formula; symmetry; system; functional; remark; result; expt.
tetragonal SrBe2PAs; I4mm; -; DD-r2SCANH; -; "calculated widest gap in the density of states around EF 1.311 eV; calculated energy gap between occupied and unoccupied states 1.311 eV"; -
trigonal MgCd5S4Te2; P3m1; -; M06-SX; -; "calculated widest gap in the density of states around EF 0.783 eV; calculated energy gap between occupied and unoccupied states 0.783 eV"; -
monoclinic Zn6S5Te; C2; neutral missing Zn atom (v_Zn) (site 2 of 3), 36-atom host supercell; LDA; -; "calculated widest gap in the density of states around EF 1.831 eV; calculated energy gap between occupied and unoccupied states 0.000 eV"; -
trigonal HfSn3S4Se4; P3m1; neutral missing Sn atom (v_Sn) (site 1 of 3), 36-atom host supercell; OFR2; -; "calculated widest gap in the density of states around EF 0.803 eV; calculated energy gap between occupied and unoccupied states 0.803 eV"; -
tetragonal ordered Mg0.5Hg0.25Zn0.25Se; I-42m; Be substituting for Mg (Be_Mg), 1/8 substitution; mBJ; -; "calculated widest gap in the density of states around EF 2.216 eV; calculated energy gap between occupied and unoccupied states 2.216 eV"; -
ZrGe5N8; I-4; neutral Ge vacancy (site 2 of 2), 28-atom cell; GW (G0W0@r2SCAN); doubtful: the cell, or its vacuum, may be too small for this result; "calculated widest gap in the density of states around EF 1.571 eV; calculated energy gap between occupied and unoccupied states 1.571 eV"; -
orthorhombic HfPb11O16; C222; -; r2SCAN; -; "calculated widest gap in the density of states around EF 1.598 eV; calculated energy gap between occupied and unoccupied states 1.598 eV"; -
rhombohedral SrBiFeTiO6; R3; -; HSE06; not the ground state; "calculated widest gap in the density of states around EF 3.481 eV; calculated energy gap between occupied and unoccupied states 3.481 eV; largest atomic spin magnetic moment 4.138 Bohr magnetons"; -
monoclinic YInGeS4; P2_1; -; DSH; -; "calculated widest gap in the density of states around EF 2.854 eV; calculated energy gap between occupied and unoccupied states 2.854 eV"; -
rhombohedral Na2YInI6; R3; Mn substituting for Na (Mn_Na) (site 2 of 2), 1/6 substitution; DD-RSH-CAM; -; "calculated widest gap in the density of states around EF 2.090 eV; calculated energy gap between occupied and unoccupied states 1.717 eV; total spin magnetic moment of the cell 4 Bohr magnetons; largest atomic spin magnetic moment 4.571 Bohr magnetons"; -
monoclinic K2TiS3; C2/c; -; r2SCAN; -; "calculated widest gap in the density of states around EF 1.507 eV; calculated energy gap between occupied and unoccupied states 1.507 eV"; -
Sr2SnO4; Cmce; Te substituting for Sn, 1 in 4; DD-RSH-CAM; -; "calculated widest gap in the density of states around EF 4.291 eV; calculated energy gap between occupied and unoccupied states 4.291 eV"; undoped Sr2SnO4 (Cmce): optical gap = 4.6 eV (roughly, at an unstated temperature, by optical absorption)
monoclinic SnPtS3Se; Cm; Al substituting for Pt (Al_Pt), 1/6 substitution; BEEF-vdW; -; "calculated widest gap in the density of states around EF 0.684 eV; calculated energy gap between occupied and unoccupied states 0.000 eV"; -
orthorhombic Y3Sc2In2N7; Imm2; Cd substituting for In (Cd_In) (site 2 of 2), 1/4 substitution; r2SCAN; -; "calculated widest gap in the density of states around EF 1.132 eV; calculated energy gap between occupied and unoccupied states 0.000 eV"; -
cubic Rb3OI; Pm-3m; -; r2SCAN; -; "calculated widest gap in the density of states around EF 1.010 eV; calculated energy gap between occupied and unoccupied states 1.010 eV"; -
RbBC4N4; I41/a; neutral Rb vacancy, 40-atom cell; LDA; -; "calculated widest gap in the density of states around EF 6.025 eV; calculated energy gap between occupied and unoccupied states 0.000 eV"; -